crystal, space group, system, functional, remark, result, observed
Al4Se3S, P3m1, -1.5% biaxial strain in the (0001) plane, LDA, -, strain energy 4.212 meV atom⁻¹; average in-plane stress (σxx + σyy)/2 (tensile > 0) -1.944 GPa, -
Ti₂SiPb, "P6̄m2, hexagonal", in the unit cell of Ti₂SiGe, LDA, -, mean density of states in a window of roughly ±0.2 eV centred on EF 0.599 states/eV per atom; mean carrier speed at the Fermi energy 2.870 10⁵ m/s, -
Ba₃HfZr₂O₉ (barium hafnium zirconium oxide), "Cmmm, orthorhombic", in the unit cell of Pb₃HfZr₂O₉, HSE06@PBE, -, theoretical energy band gap 5.19 eV, -
Ga₇BP₈, "Pm, monoclinic", -, PET-OMAD-S (machine-learned potential), -, K0 87 GPa, -
NaLiFe₂P₂ (sodium lithium iron phosphide), "P4mm, tetragonal", under biaxial strain of +1% in the (001) plane, PBEsol, -, mean atomic volume 14.9 Å3/atom, -
B2 CoFe, -, -, LDA, -, K0 250 GPa, bulk modulus 188 GPa (300 K)
Ag4InBi, P-6m2, -, MACE-MPA-0 (machine-learned potential), -, E_f 0.06 eV per atom, -
Fe2OTe, P21/m, -, PBE, -, mean density of states in a window of roughly ±0.2 eV centred on EF 0.704 states/eV per atom; near-EF spin polarization -72.80 %; largest local spin magnetic moment μ_spin 3.156 μ_B, -
VWO₅ (vanadium tungsten oxide), "Pmn2₁, orthorhombic", -, WC, doubtful: it includes the strain energy of another functional's geometry, E_f -2.36 eV per atom, -
NbWSe₃Te, "P3m1, trigonal", -, rVV10, -, unit-cell edge length a 3.483 Å; length of lattice vector c 13.43 Å; density 7.544 g/cm³; mean nearest-neighbour (NN) spacing 2.645 Å, -
SnO, Pmn21, +1% uniaxial strain along [001], PET-OMAD-S+D3(BJ) (machine-learned potential), doubtful: it relaxed to a cell whose proportions differ from the given one's by over 8%, mean atomic volume 16.6 Å3/atom, unstrained SnO (P4/nmm): volume 17.46 Å³/atom (diffraction)
Cs₂CuF₆ (cesium copper fluoride), "Fm3̄m, cubic", -, PBEsol, -, mean atomic volume 19.3 Å3/atom, volume 19.41 Å³/atom (diffraction)
MnTa2O6, P42/mnm, -, PBE+U, -, magnetic moment 0.56 Bohr magnetons per atom, -
MoIrSi (molybdenum iridium silicide), "F4̄3m, cubic", in the unit cell of MoCoSi, PBE, -, mean nearest-neighbour (NN) spacing 2.402 Å; ⟨d⟩ from the Ir site to its 8 NNs 2.402 Å, -
mercuric fluoride (HgF₂), "P4₂/mnm, tetragonal", -, PBEsol+D3, doubtful: it relaxed to a cell whose proportions differ from the given one's by over 8%, theoretical minimum direct band gap 0.683 eV, -
Pb₆HgZnSe₈ (lead mercury zinc selenide), "P2/m, monoclinic", under biaxial strain of +1.2% in the (001) plane, PBE, -, mean atomic volume 30.0 Å3/atom, -
α-molybdenum trichloride, -, -, rVV10, -, unit-cell edge length a 6.148 Å; length of lattice vector b 9.855 Å; length of lattice vector c 6.303 Å; density 3.695 g/cm³; mean nearest-neighbour (NN) spacing 2.433 Å; β (conventional cell) 107.8 °, "a = 6.112, b = 9.782, c = 6.315 Å (300 K, powder X-ray diffraction, on the paper's own axes), density 3.74 g/cm³ (α)"
Ni-Cu compound NiCu₂, "Fm3̄m, cubic", -, MACE-MPA-0 (machine-learned potential), -, mean atomic volume 14.1 Å3/atom, -
Pb2SnTiO6, P4mm, -, PBEsol, -, K0 122 GPa, -
Co4InTl, P-6m2, -, PET-OMat-S (machine-learned potential), -, arithmetic mean of the Voigt and Reuss shear moduli 17.76 GPa; Young's modulus (Voigt–Reuss–Hill average) 50.90 GPa; elastic stiffness constant C11 166.8 GPa; elastic stiffness constant C12 159.9 GPa; elastic stiffness constant C13 52.09 GPa; elastic stiffness constant C33 270.3 GPa, -
β-Zr₂N₂S, -, "under uniaxial strain of +3% in the [11̄00] direction, other dimensions fixed", PET-MAD-S 1.6 (machine-learned potential), -, strain energy 9.856 meV atom⁻¹; axial stress under uniaxial loading (tensile positive) 7.109 GPa, -
K₂TaNbO₆ (potassium tantalum niobium oxide), "Pm, monoclinic", under biaxial strain of -3% in the (001) plane, PBEsol, -, mean atomic volume 12.5 Å3/atom, -
TiCrC₂ (titanium chromium carbide), "P4/mmm, tetragonal", -, PBEsol, -, magnetic moment 0.31 Bohr magnetons per atom, -
ordered Nb₀.₅Ta₁.₅Pt, "Pmc2₁, orthorhombic", -, PET-OMat-S (machine-learned potential), -, arithmetic mean of the Voigt and Reuss shear moduli 40.96 GPa; Young's modulus (Voigt–Reuss–Hill average) 115.3 GPa, -